Cs2PuO2Br4 (C2/m) | hybrid DFT (HSE06) | calculated direct band gap 2.10 eV
MgCrPaO₆ (C2, no. 5) | DFT (r2SCAN) | calculated direct band gap 0.60 eV | calculated band-gap energy (incl. SOC) 0.34 eV
K₃Ta₂AsSe₁₁ (Cc, no. 9) | hybrid DFT (HSE06) | calculated direct band gap 2.02 eV | calculated band-gap energy (incl. SOC) 1.93 eV | calculated smallest direct gap including spin–orbit coupling (SOC) 1.97 eV
Rb₂CdSnSe₄ (I-42m, no. 121) | r²SCAN+rVV10 | calculated direct band gap 2.21 eV | calculated band-gap energy (incl. SOC) 2.08 eV
CaGeTe₂ (R-3m, no. 166) | hybrid DFT (HSE06) | calculated direct band gap 2.08 eV | calculated band-gap energy (incl. SOC) 1.86 eV | calculated smallest direct gap including spin–orbit coupling (SOC) 1.86 eV
ε-InSe | hybrid DFT (HSE06) | calculated direct band gap 1.15 eV | calculated band-gap energy (incl. SOC) 1.13 eV; vs measured: band gap 1.31 eV (4 K, near-band-edge photoluminescence peak)
Na₃LaBi₂S₆ (C2/m, no. 12) | DFT (r2SCAN) | calculated direct band gap 2.75 eV | calculated band-gap energy (incl. SOC) 1.96 eV
Rb2GaAs2 (P21/c) | hybrid DFT (HSE06) | calculated direct band gap 1.76 eV | calculated band-gap energy (incl. SOC) 1.63 eV
BeGeCl₄ (Cmcm, no. 63) | r²SCAN+rVV10 | calculated direct band gap 4.27 eV
Mg₂Mn₃O₈ (C2/m, no. 12) | hybrid DFT (HSE06) | calculated direct band gap 3.80 eV
KAsP₂O₈ (R-3, no. 148) | hybrid DFT (HSE06) | calculated direct band gap 5.66 eV | calculated band-gap energy (incl. SOC) 5.49 eV
C₁₆H₁₁Cl₂NOS (P-1, no. 2) | hybrid DFT (HSE06) | calculated direct band gap 3.70 eV | calculated band-gap energy (incl. SOC) 3.68 eV
CoMn3(PO4)4 (Pm) | r²SCAN+U | calculated direct band gap 0.91 eV
CaGa₂S₄ (P2₁/c, no. 14) | hybrid DFT (HSE06) | calculated direct band gap 3.53 eV | calculated band-gap energy (incl. SOC) 3.53 eV; vs measured: CaGa2S4 (orthorhombic, Fddd): band gap 4.2 eV
RbTlPb₂F₆ (Amm2, no. 38) | hybrid DFT (HSE06) | calculated direct band gap 4.78 eV | calculated band-gap energy (incl. SOC) 4.01 eV | calculated smallest direct gap including spin–orbit coupling (SOC) 4.56 eV
Sr2FeAl3O8 (P21) | hybrid DFT (HSE06) | calculated direct band gap 4.79 eV
La2MgO2Se2 (P-4m2) | hybrid DFT (HSE06) | calculated direct band gap 3.65 eV | calculated band-gap energy (incl. SOC) 3.56 eV
NaLiMnCl₆ (P312, no. 149) | r²SCAN+U | calculated direct band gap 1.32 eV
ordered Cd₀.₅Zn₀.₅Te (P-4m2, no. 115) | GW (G0W0 from r²SCAN) | calculated direct band gap 2.06 eV | quasiparticle residue at the top of the valence band 0.78 | quasiparticle renormalization factor Z at the CBM 0.80 | calculated band-gap energy (incl. SOC) 1.80 eV | calculated smallest direct gap including spin–orbit coupling (SOC) 1.80 eV
FrTaB₂O₆ (Pmn2₁, no. 31) | hybrid DFT (HSE06) | calculated direct band gap 5.26 eV | calculated band-gap energy (incl. SOC) 4.92 eV | calculated smallest direct gap including spin–orbit coupling (SOC) 5.18 eV
MgMn4Cr2O12 (C2) | hybrid DFT (HSE06) | calculated direct band gap 2.90 eV
CrSnIrO₆ (P4₂nm, no. 102) | hybrid DFT (HSE06) | calculated direct band gap 1.17 eV
AgRhMo2O8 (P-3m1) | hybrid DFT (HSE06) | calculated direct band gap 3.42 eV | calculated band-gap energy (incl. SOC) 3.27 eV
ZnGaAlTeSe₃ (P1, no. 1) | hybrid DFT (HSE06) | calculated direct band gap 2.62 eV | calculated band-gap energy (incl. SOC) 2.49 eV | calculated smallest direct gap including spin–orbit coupling (SOC) 2.49 eV